## HfSn₃S₇Se (R3m, rhombohedral)
MACE-MPA-0 (machine-learned potential) results
volume: 24.5 Å³ per atom

## CoAg₄Cu₃ (Pm, monoclinic)
PET-OMat-S (machine-learned potential) results
volume: 14.8 Å³ per atom

## NbLi₇ (Fm-3m, cubic)
HSE results
volume: 18.6 Å³ per atom

## VRu₂MoN₄ (P-3m1, trigonal)
r²SCAN results
volume: 9.7 Å³ per atom

## BiSeBr (P2₁/m, monoclinic)
SevenNet-0+D3(BJ) (machine-learned potential) results
remark: doubtful: it relaxed to a cell whose proportions differ from the given one's by over 8%
volume: 30.7 Å³ per atom

## Zr₄SnSe₁₀ (C2/m, monoclinic)
GFN1-xTB (tight binding) results
remark: doubtful: it relaxed to a cell whose proportions differ from the given one's by over 8%
volume: 23.4 Å³ per atom

## PtInGa (P4/nmm, tetragonal)
HSE results
volume: 19.6 Å³ per atom

## PdZnO2 (R-3m)
PET-OMat-S (machine-learned potential) results
volume: 12.0 Å³ per atom

## Na₂ScBiSe₂S₂ (P2/m, monoclinic), +0.5% biaxial strain parallel to (001)
HSE results
volume: 23.7 Å³ per atom

## Bi2Si3O9 (P63/m), -1.5% biaxial strain in the (10-10) plane
r²SCAN results
volume: 13.4 Å³ per atom

## Ag₇Ga₂ (P-3m1, trigonal), under uniaxial strain of +2% in the [0001] direction
PBEsol+D3(BJ) results
volume: 15.9 Å³ per atom

## rock-salt CdTe, under uniaxial strain of +1.6% in the [001] direction
r²SCAN results
volume: 28.4 Å³ per atom
experiment: unstrained CdTe (F-43m): volume 34.01 Å³/atom (diffraction)

## SiSb₄S₇ (P-3m1, trigonal)
rev-vdW-DF2 results
volume: 23.2 Å³ per atom

## ordered NbMo₀.₅W₀.₅S₃Se (P1, triclinic), -3% biaxial strain parallel to (001)
rev-vdW-DF2 results
volume: 18.1 Å³ per atom

## Pd₂AsTe₃ (P-3m1, trigonal)
SG4 results
volume: 22.1 Å³ per atom

## BeMgO2 (I-42d)
MACE-MPA-0 (machine-learned potential) results
volume: 9.3 Å³ per atom

## Mo₂TaV₃C₄ (P-3m1, trigonal)
MACE-MPA-0 (machine-learned potential) results
volume: 11.7 Å³ per atom

## ordered Ga₀.₅Al₀.₅P (P3m1, trigonal), -1% biaxial strain parallel to (0001)
GFN1-xTB (tight binding) results
volume: 21.6 Å³ per atom

## V₂Ni₃Pd₃ (Fmmm, orthorhombic)
MACE-MPA-0 (machine-learned potential) results
volume: 13.3 Å³ per atom

## Fe₃NiSi₄ (R3, rhombohedral), at 5 GPa
LAK results
volume: 10.8 Å³ per atom

## CsRbPtH₄ (I-4m2, tetragonal), under uniaxial strain of -1% in the [100] direction
GGA-PBEsol results
volume: 21.8 Å³ per atom

## Ag₃SnTe₄ (Pmn2₁, orthorhombic)
SevenNet-l3i5 (machine-learned potential) results
volume: 33.9 Å³ per atom

## Mo4S3SeTe4 (P3m1)
r2SCAN+rVV10 results
volume: 21.9 Å³ per atom

## ordered Ba₀.₅Sr₀.₅Se₀.₅Te₀.₅ (R3m, rhombohedral)
r²SCAN results
volume: 37.2 Å³ per atom

## Zr₆Cr (R-3, rhombohedral)
r²SCAN results
volume: 21.5 Å³ per atom

## CoNi2Cu3Al6 (Pm), +4.5% biaxial strain in the (001) plane
r²SCAN results
remark: doubtful
volume: 12.9 Å³ per atom

## RbCrTe₂O₈ (P-3, trigonal)
PET-OMat-S (machine-learned potential) results
volume: 18.2 Å³ per atom

## ZnMn₂TiO₆ (R3, rhombohedral), -0.75% biaxial strain parallel to (0001)
PET-OMat-S (machine-learned potential) results
volume: 10.7 Å³ per atom

## Pb₆SSe₄Te (P3m1, trigonal), +2.4% biaxial strain parallel to (0001)
GGA-PBEsol results
volume: 29.3 Å³ per atom

## NbS2 (P63/mmc)
rev-vdW-DF2 results
volume: 18.8 Å³ per atom

## Föppl-structure LiO, under uniaxial strain of -1.5% in the [1-100] direction
GGA-PBEsol results
volume: 7.9 Å³ per atom
experiment: unstrained LiO (P63/mmc): volume 8.47 Å³/atom (diffraction)

## BiAuF₆ (Fm-3m, cubic)
MACE-MPA-0 (machine-learned potential) results
volume: 21.2 Å³ per atom